Calculated properties

PBE0 predicts that cubic BaZrO3 [Pm-3m] has an enthalpy of formation of -3.45 eV/atom. As measured, it has a formation enthalpy of -1780 kJ/mol (298 K, Barin's thermochemical tables).
r²SCAN+rVV10 predicts that sanguite (potassium copper trichloride) has an enthalpy of formation of -1.43 eV/atom. Experiment gives it a formation enthalpy of -667 kJ/mol, or -1.38 eV/atom (single crystal, 298.15 K).
DFT-r2SCAN predicts that EuBi2 [I41/amd] has an enthalpy of formation of -0.72 eV/atom.
DFT-r2SCAN predicts that Rh₂Cs₂F₁₃ [P1̄, No. 2] has an enthalpy of formation of -1.93 eV/atom.
DFT-r2SCAN gives CoFeP₂ [P2₁/c, No. 14] an enthalpy of formation of -0.47 eV/atom.
r²SCAN+rVV10 gives LaIBr [P6₃mc, No. 186] an enthalpy of formation of -1.85 eV/atom.
DFT-r2SCAN gives VLi₂O₃ [C2/m, No. 12] an enthalpy of formation of -2.52 eV/atom.
r²SCAN+U gives InFe₄BaO₇ [Imm2, No. 44] an enthalpy of formation of -1.81 eV/atom.
DFT-HSE06 predicts that Al₃O₆B [P1̄, No. 2] has an enthalpy of formation of -2.92 eV/atom.
DFT-r2SCAN gives AlAuNb [P6₃/mmc, No. 194] an enthalpy of formation of -0.32 eV/atom.
DFT-r2SCAN gives ZrCa₂O₄ [Pbam, No. 55] an enthalpy of formation of -3.49 eV/atom.
r²SCAN+U gives Fe₂NdBaO₅ [P4/mmm, No. 123] an enthalpy of formation of -2.56 eV/atom.
r²SCAN+rVV10 predicts that HgKP [P6₃/mmc, No. 194] has an enthalpy of formation of -0.39 eV/atom.
DFT-r2SCAN predicts that VCr₄MnS₈ [P2/m, No. 10] has an enthalpy of formation of -1.10 eV/atom.
DFT-r2SCAN gives CoLi₂Si₃ [P4₃32, No. 212] an enthalpy of formation of -0.19 eV/atom.
DFT-r2SCAN gives MnNiF₈ [Imm2, No. 44] an enthalpy of formation of -2.07 eV/atom.
r²SCAN+D4 gives C₂N₄TeS [Cm, No. 8] an enthalpy of formation of 0.43 eV/atom.
DFT-PBE predicts that SnPdMg [Pnma, No. 62] has an enthalpy of formation of -0.52 eV/atom.
r²SCAN+rVV10 predicts that MoZrI₇ [Cm, No. 8] has an enthalpy of formation of -0.72 eV/atom.
DFT-r2SCAN predicts that PbHgBa [P6₃/mmc, No. 194] has an enthalpy of formation of -0.64 eV/atom.
r²SCAN+rVV10 predicts that AgTeO₃ [P2₁/m, No. 11] has an enthalpy of formation of -0.85 eV/atom.
DFT-r2SCAN predicts that Pt₂WTa₄Ge [I4/mcm, No. 140] has an enthalpy of formation of -0.37 eV/atom.
DFT-r2SCAN gives Al₃ZnCu₂ [Cmcm, No. 63] an enthalpy of formation of -0.10 eV/atom.
r²SCAN+rVV10 predicts that KMn2SbTe [I4mm] has an enthalpy of formation of -0.63 eV/atom.
HSEsol gives CuLuSrS₃ [Cmcm, No. 63] an enthalpy of formation of -1.91 eV/atom.
r²SCAN+rVV10 predicts that ZnRa₂As₂ [Ibam, No. 72] has an enthalpy of formation of -1.05 eV/atom.
DFT-r2SCAN gives Th2Au2Sn [P4/mbm] an enthalpy of formation of -0.74 eV/atom.
DFT-r2SCAN gives hexagonal tungsten carbide [P6̄m2, No. 187] (NSP calculation) an enthalpy of formation of -0.18 eV/atom. When WC (P-6m2) is measured, the formation enthalpy is -37.7 kJ/mol (298 K).
DFT-r2SCAN gives Na2CuF4 [P21/c] an enthalpy of formation of -2.51 eV/atom.
r²SCAN+D4 gives silver hexathiohypodiphosphate [P1̄, No. 2] an enthalpy of formation of -0.26 eV/atom.
r²SCAN+U predicts that Co₂BO₄ [Imma, No. 74] has an enthalpy of formation of -1.54 eV/atom.
r²SCAN+rVV10 predicts that TaAgCs₂S₄ [P1̄, No. 2] has an enthalpy of formation of -1.25 eV/atom.